Calculated properties

PuAl3 in Pm-3m
functional: TASK
density of states N(E) averaged over approximately EF ± 0.4 eV: 0.860 states/eV per atom
largest single-site spin moment (m_max): 5.512 Bohr magnetons

cubic Cr12Co3Ru in Fm-3, cubic
functional: r2SCAN
density of states N(E) averaged over approximately EF ± 0.4 eV: 0.992 states/eV per atom
spin polarization around the Fermi energy: 2.66 %
largest single-site spin moment (m_max): 1.478 Bohr magnetons
ΔE_mix vs. Pm-3n Cr3Ru and Pm-3n Cr3Co: 3.191 meV atom⁻¹

Ni in Fm-3m
functional: HISS
density of states N(E) averaged over approximately EF ± 0.4 eV: 0.645 states/eV per atom
spin polarization around the Fermi energy: -78.50 %
largest single-site spin moment (m_max): 0.965 Bohr magnetons
observed: ordered moment 0.62 μB (for Ni, neutron scattering)

monoclinic Sr2In2Al in C2/m, monoclinic, neutral Sr self-interstitial, 30-atom cell
functional: HSE06
density of states N(E) averaged over approximately EF ± 0.4 eV: 0.310 states/eV per atom